Crystal & Space group & Case & Method & Remark & Result & measured \\
\hline
Nb2 Si2 Ta1 & P4/mbm, No. 127 & - & r²SCAN & - & V/N 15.8 Å3/atom & - \\
VSb2 & I4/mcm & on the lattice of FeSb2 & PBEsol+SOC & - & computed band gap E$_{g}$ 0.00 eV & - \\
α-rhombohedral B & - & +1.5% strain applied along the [11$\bar{2}$0] axis & r2SCAN0 & - & computed lowest direct bandgap 3.339 eV & B (amorphous): smallest direct gap 2.08 eV (298 K, onset of direct absorption, tentative assignment, 0.37 um film, optical absorption) \\
CsRbCaFI3 & Imm2 & - & r²SCAN & - & directionally averaged hole effective mass (harmonic mean) 1.067 m₀ & - \\
CuAl & Pm-3m & - & rSCAN & - & density of states within about 0.2 eV of the Fermi energy 0.293 states/eV per atom; Fermi-surface average of v$_{F}$ 8.983 10⁵ m/s & - \\
K2 Se4 Tl1 V1 & I$\bar{4}$2m, No. 121 & pressure: 0.5 GPa & PET-OMat-S+D3(BJ) (machine-learned potential) & - & V/N 28.7 Å3/atom & - \\
Ni1 Ru1 Sc1 Sn1 & F$\bar{4}$3m, No. 216 & - & MS2 & - & V/N 15.6 Å3/atom & - \\
SrTlB2O6 & R-3 & - & r²SCAN & - & density of states within about 0.2 eV of the Fermi energy 0.482 states/eV per atom & - \\
Nb1 Si6 V2 & C222, No. 21 & - & GGA-PBEsol & - & bulk modulus 186 GPa & - \\
Cd4 Hg3 S6 Se1 & R3m, No. 160 & pressure: 2 GPa & r²SCAN & without LO-TO splitting & maximum zone-center phonon frequency (no LO-TO splitting) 304 cm^-1 & - \\
B1 K1 Li2 N2 & I4/mmm, No. 139 & - & HSE & - & computed lowest direct bandgap 4.936 eV & - \\
Be1 Se5 Zn4 & I$\bar{4}$m2, No. 119 & - & GGA-PBEsol & - & lowest zone-center optical phonon frequency (negative if imaginary) 54.41 cm^-1; average electronic part of the relative permittivity 7.106; average κ$_{L}$ at 300 K 13.05 W/m·K; phonon thermal conductivity perpendicular to the c-axis at 300 K 14.51 W/m·K; average lattice thermal conductivity of the isotopically pure crystal at 300 K 13.69 W/m·K; directionally averaged long-wavelength refractive index 2.666 & - \\
zinc-blende BAs & - & pressure: 12 GPa & AM05 & - & average electronic part of the relative permittivity 9.559; directionally averaged long-wavelength refractive index 3.092; signed birefringence (n$_{ε}$ − n$_{ω}$) 0.000 & BAs (F-43m) at ambient pressure: refractive index 3.02 (single crystal, at 778 nm, Brewster angle) \\
Al1 Ca4 Ga2 & R$\bar{3}$m, No. 166 & - & LDA & - & V/N 25.8 Å3/atom & - \\
Mg1 N2 Ti1 & Pnma, No. 62 & - & PET-OMat-S (machine-learned potential) & - & V/N 11.7 Å3/atom & - \\
ordered Mg$_{0.75}$Hg$_{0.25}$O & Cmmm, No. 65 & - & SevenNet-l3i5 (machine-learned potential) & - & lowest zone-center optical phonon frequency (negative if imaginary) 112.3 cm^-1 & - \\